Simulation summary

Pt₃Nb [P4/mmm, No. 123], on the lattice of MoPt3
functional: HSE06
density of states N(E) averaged over approximately E_F ± 0.2 eV: 0.511 states/eV per atom
average band velocity magnitude at E_F: 8.225 10⁵ m/s

PtRu [Pm3̄m, No. 221]
functional: PBEsol
density of states N(E) averaged over approximately E_F ± 0.2 eV: 1.421 states/eV per atom
average band velocity magnitude at E_F: 3.997 10⁵ m/s

In₃Y [I4/mmm, No. 139]
functional: r2SCAN+SOC
density of states N(E) averaged over approximately E_F ± 0.2 eV: 0.491 states/eV per atom
average band velocity magnitude at E_F: 7.925 10⁵ m/s

In₂Au₃Ti [P4/mmm, No. 123]
functional: r²SCAN
density of states N(E) averaged over approximately E_F ± 0.2 eV: 0.373 states/eV per atom
DOS spin polarization near E_F: 18.17 %
largest atomic spin magnetic moment: 0.820 μ_B
intraband plasma frequency ω_p (isotropic average): 5.346 eV
in-plane Drude plasma frequency: 5.710 eV
unscreened plasma frequency along c: 4.532 eV

Al₅Rh₃ [Cmm2, No. 35]
functional: r²SCAN
density of states N(E) averaged over approximately E_F ± 0.2 eV: 0.388 states/eV per atom

CaAl2Cu4 [I4/mmm]
functional: r²SCAN
density of states N(E) averaged over approximately E_F ± 0.2 eV: 0.311 states/eV per atom

gallium trihydride [Immm, No. 71], on the lattice of AlH3
functional: optB88-vdW
density of states N(E) averaged over approximately E_F ± 0.2 eV: 0.168 states/eV per atom
average band velocity magnitude at E_F: 4.083 10⁵ m/s

InZn₃Zr₄ [P4/mmm, No. 123]
functional: PBEsol
density of states N(E) averaged over approximately E_F ± 0.2 eV: 0.730 states/eV per atom
arithmetic mean of the Voigt and Reuss shear moduli: 44.78 GPa
isotropic Young's modulus in the Voigt–Reuss–Hill (VRH) scheme: 118.3 GPa
elastic stiffness coefficient c11: 165.4 GPa
elastic stiffness coefficient c12: 61.58 GPa
elastic stiffness coefficient c13: 98.61 GPa

ZnLu₂La [P4mm, No. 99], on the lattice of LaSc2Zn
functional: HSE03+SOC
density of states N(E) averaged over approximately E_F ± 0.2 eV: 0.865 states/eV per atom
average band velocity magnitude at E_F: 3.027 10⁵ m/s

γ′-trinickel aluminide, +2.4% biaxial strain in the (110) plane
functional: HSE06
density of states N(E) averaged over approximately E_F ± 0.2 eV: 0.236 states/eV per atom
DOS spin polarization near E_F: 19.72 %
largest atomic spin magnetic moment: 0.557 μ_B
strain energy E_s: 14.04 meV atom⁻¹
half-trace of the in-plane stress tensor (compression negative): 8.091 GPa
expt.: unstrained Ni3Al (cubic Cu3Au type (L1_2), Pm-3m): ordered moment 0.075 μB (for Ni, magnetisation)

AlB [R3m, No. 160]
functional: LDA
density of states N(E) averaged over approximately E_F ± 0.2 eV: 0.196 states/eV per atom
average band velocity magnitude at E_F: 11.44 10⁵ m/s

Y3AlN [Pm-3m], +1.6% biaxial strain in the (111) plane
functional: TM
density of states N(E) averaged over approximately E_F ± 0.2 eV: 0.419 states/eV per atom
strain energy E_s: 6.763 meV atom⁻¹
half-trace of the in-plane stress tensor (compression negative): 3.164 GPa

Y4AuZn2Al [R-3m]
functional: WC
density of states N(E) averaged over approximately E_F ± 0.2 eV: 0.744 states/eV per atom

MoCo₂VTa₂ [C2/m, No. 12]
functional: PBEsol
density of states N(E) averaged over approximately E_F ± 0.2 eV: 1.285 states/eV per atom
arithmetic mean of the Voigt and Reuss shear moduli: 93.68 GPa
isotropic Young's modulus in the Voigt–Reuss–Hill (VRH) scheme: 249.7 GPa
Poisson's ratio (Voigt–Reuss–Hill average): 0.333
aggregate compressional wave velocity V_P: 5.470 km s⁻¹
shear sound speed (polycrystalline): 2.738 km s⁻¹

CdPt₄Ba [F4̄3m, No. 216], +1% biaxial strain in the (001) plane
functional: r2SCAN-L
density of states N(E) averaged over approximately E_F ± 0.2 eV: 0.737 states/eV per atom
strain energy E_s: 1.765 meV atom⁻¹
half-trace of the in-plane stress tensor (compression negative): 1.476 GPa

CuAg [P4/nmm, No. 129]
functional: TM
density of states N(E) averaged over approximately E_F ± 0.2 eV: 0.283 states/eV per atom
average band velocity magnitude at E_F: 10.87 10⁵ m/s

InGaB2P3Sb [Cm]
functional: r2SCAN+SOC
density of states N(E) averaged over approximately E_F ± 0.2 eV: 0.100 states/eV per atom

Ca2NiPd [Fm-3m], on the lattice of Ca2PtPd
functional: PBEsol
density of states N(E) averaged over approximately E_F ± 0.2 eV: 0.431 states/eV per atom

TaVCSe₂ [P3m1, No. 156], +1.5% biaxial strain in the (11-20) plane, other dimensions held
functional: r2SCAN+D3(BJ)
density of states N(E) averaged over approximately E_F ± 0.2 eV: 0.230 states/eV per atom
strain energy E_s: 4.049 meV atom⁻¹
half-trace of the in-plane stress tensor (compression negative): 2.576 GPa

ordered SnSi₁.₅Ge₀.₅C₂ [R3m, No. 160], at 1.5 GPa
functional: r2SCAN+SOC
density of states N(E) averaged over approximately E_F ± 0.2 eV: 0.097 states/eV per atom

YCuZn [C2/m]
functional: HSEsol
density of states N(E) averaged over approximately E_F ± 0.2 eV: 0.526 states/eV per atom

HfPt₂Ge₂ [I4/mmm, No. 139]
functional: r²SCAN
density of states N(E) averaged over approximately E_F ± 0.2 eV: 0.439 states/eV per atom

SbTe [I4/mmm, No. 139]
functional: LDA
density of states N(E) averaged over approximately E_F ± 0.2 eV: 0.395 states/eV per atom
average band velocity magnitude at E_F: 11.51 10⁵ m/s

Zn₂MgSrGe₂ [P3̄m1, No. 164], -2.4% biaxial strain in the (0001) plane, other dimensions held
functional: r2SCAN+rVV10
density of states N(E) averaged over approximately E_F ± 0.2 eV: 0.110 states/eV per atom
strain energy E_s: 15.31 meV atom⁻¹
half-trace of the in-plane stress tensor (compression negative): -5.299 GPa

SnGaO₂ [R3̄m, No. 166]
functional: HISS+SOC
density of states N(E) averaged over approximately E_F ± 0.2 eV: 0.091 states/eV per atom

Sn₂Ag₂LaSr [P3̄m1, No. 164]
functional: HISS+SOC
density of states N(E) averaged over approximately E_F ± 0.2 eV: 0.415 states/eV per atom

FeC2N2S2 [C2/m], +1.5% uniaxial strain along [100]
functional: rVV10
remark: not the ground state
density of states N(E) averaged over approximately E_F ± 0.2 eV: 0.394 states/eV per atom
DOS spin polarization near E_F: -94.00 %
largest atomic spin magnetic moment: 3.247 μ_B
strain energy E_s: 1.233 meV atom⁻¹
σ (uniaxial, tension positive): 1.607 GPa
expt.: unstrained FeC2N2S2 (C2/m): ordered moment 4.95 μB (for Fe, 10 K, neutron powder diffraction)

Zr6InAl [Pm-3]
functional: HSE06
density of states N(E) averaged over approximately E_F ± 0.2 eV: 0.918 states/eV per atom

Cr₇Ta [I4/mmm, No. 139]
functional: PBEsol
density of states N(E) averaged over approximately E_F ± 0.2 eV: 0.630 states/eV per atom
arithmetic mean of the Voigt and Reuss shear moduli: 112.9 GPa
isotropic Young's modulus in the Voigt–Reuss–Hill (VRH) scheme: 296.6 GPa
elastic stiffness coefficient c11: 402.7 GPa
elastic stiffness coefficient c12: 235.4 GPa
elastic stiffness coefficient c13: 157.4 GPa

Nb2ZnC [P63/mmc]
functional: WC
density of states N(E) averaged over approximately E_F ± 0.2 eV: 0.386 states/eV per atom

CaCu4As2 [R-3m], +2.25% shear strain between [0001] and [1-100]
functional: HISS
density of states N(E) averaged over approximately E_F ± 0.2 eV: 0.086 states/eV per atom
strain energy E_s: 0.545 meV atom⁻¹
τ: 0.521 GPa

Al₄AgMg [C2/m, No. 12], +0.8% biaxial strain in the (001) plane
functional: mBEEF
density of states N(E) averaged over approximately E_F ± 0.2 eV: 0.345 states/eV per atom
strain energy E_s: 0.753 meV atom⁻¹
half-trace of the in-plane stress tensor (compression negative): 0.689 GPa